DFT results

Compound  Space group  experiment  Theory  Remark  Result
MgNi2TeO6  R3  -  r2SCAN+U  -  highest magnetic moment on any atom 1.70 μ_B; energy advantage of parallel spin alignment over the best alternative arrangement -3 meV per magnetic atom
NaMnSi$_{2}$O$_{6}$ clinopyroxene  -  -  r2SCAN+rVV10  the magnetic order is undecided  highest magnetic moment on any atom 3.26 μ_B; magnetization 0.44 T; energy advantage of parallel spin alignment over the best alternative arrangement 0.1 meV per magnetic atom
K2AgCuF6  P4/mmm  -  DFT-r2SCAN  the magnetic order is undecided  highest magnetic moment on any atom 0.94 μ_B; magnetization 0.09 T; magnitude of the spin polarisation P at the Fermi energy 5 %; energy advantage of parallel spin alignment over the best alternative arrangement 2 meV per magnetic atom
orthorhombic GdCuAu  Imm2  -  DFT-r2SCAN  -  highest magnetic moment on any atom 7.11 μ_B; magnetization 0.00 T; magnitude of the spin polarisation P at the Fermi energy 4 %; energy advantage of parallel spin alignment over the best alternative arrangement 0.0 meV per magnetic atom
hexagonal EuIr$_{2}$  P6$_{3}$/mmc  -  DFT-r2SCAN  -  highest magnetic moment on any atom 6.66 μ_B; magnetization 1.38 T; magnitude of the spin polarisation P at the Fermi energy 62 %; energy advantage of parallel spin alignment over the best alternative arrangement 30 meV per magnetic atom
Li4Mn5O9  C2/m  -  r2SCAN+U  the magnetic order is undecided  highest magnetic moment on any atom 4.04 μ_B; magnetization 1.48 T; magnitude of the spin polarisation P at the Fermi energy 100 %; energy advantage of parallel spin alignment over the best alternative arrangement 3 meV per magnetic atom
LiCoPdF6  P-31c  -  DFT-PBE  -  highest magnetic moment on any atom 1.23 μ_B; magnetization 0.00 T; energy advantage of parallel spin alignment over the best alternative arrangement -74 meV per magnetic atom
tetragonal PaGeO$_{4}$  I4$_{1}$/amd  -  DFT-r2SCAN  the magnetic order is undecided  highest magnetic moment on any atom 0.80 μ_B; magnetization 0.14 T; energy advantage of parallel spin alignment over the best alternative arrangement 5 meV per magnetic atom
Ti6O11  Amm2  -  r2SCAN+U  -  highest magnetic moment on any atom 0.43 μ_B; magnetization 0.06 T; magnitude of the spin polarisation P at the Fermi energy 56 %; energy advantage of parallel spin alignment over the best alternative arrangement -6 meV per magnetic atom
Sr₂CuTeO₆ (strontium copper tellurate)  I4/m, No. 87  ordered moment = 0.69 μB (for Cu, at 1.5 K, by neutron diffraction)  r2SCAN+rVV10  -  highest magnetic moment on any atom 0.68 μ_B; magnetization 0.00 T; energy advantage of parallel spin alignment over the best alternative arrangement -1 meV per magnetic atom
monoclinic KFe$_{2}$Se$_{2}$  C2/m  -  DFT-r2SCAN  -  highest magnetic moment on any atom 3.04 μ_B; magnetization 0.00 T; magnitude of the spin polarisation P at the Fermi energy 0.0 %
hexagonal HfMnSi  P-62m  -  DFT-r2SCAN  -  highest magnetic moment on any atom 3.11 μ_B; magnetization 0.65 T; magnitude of the spin polarisation P at the Fermi energy 52 %; energy advantage of parallel spin alignment over the best alternative arrangement 81.5 meV per magnetic atom